Simulation summary

crystal & symmetry & functional & remark & result & observed \\
\hline
hexagonal cobaltous sulfide & - & r²SCAN & the magnetic order is undecided & largest atomic magnetic moment 1.64 μ_B; μ0M 0.00 T; spin polarization ratio at the Fermi energy (absolute value) 0.0 % & - \\
Rb₂NbVBr₆ & #187 & r2SCAN+U+rVV10 & - & average volume per atom 29.9 Å³ per atom & - \\
titanium disulphide & #205 & PBE & - & net magnetization 0.00 Bohr magnetons per atom & - \\
Cs₂TlGaF₆ & #146 & HSE06 & - & calculated band gap 6.67 eV & - \\
Cs₂Mn₃S₄ & #72 & r²SCAN & - & calculated direct gap Eg^dir 2.38 eV & - \\
half-Heusler MgAuSn & F-43m & PBE & - & average volume per atom 23.0 Å³ per atom & volume 21.95 Å³/atom (diffraction) \\
VMn4CoAl2 & R3m & HSE06 & - & calculated band gap 0.00 eV & - \\
Os2ReS4Cl3 & Cm & PBE & - & net magnetization 0.00 Bohr magnetons per atom & - \\
Zn₂AlNbN₄ & #82 & r2SCANh & - & calculated direct gap Eg^dir 4.19 eV; crystallographic density Dx 5.34 g/cm3 & - \\
SrAu₂F₈ & #97 & r²SCAN & - & net magnetization 0.00 Bohr magnetons per atom & - \\
RbScHf₂O₆ & #156 & r2SCAN+rVV10 & - & average volume per atom 12.7 Å³ per atom & - \\
LiAlSi₂N₄ & #36 & PBE & - & E_form -1.13 eV atom⁻¹ & - \\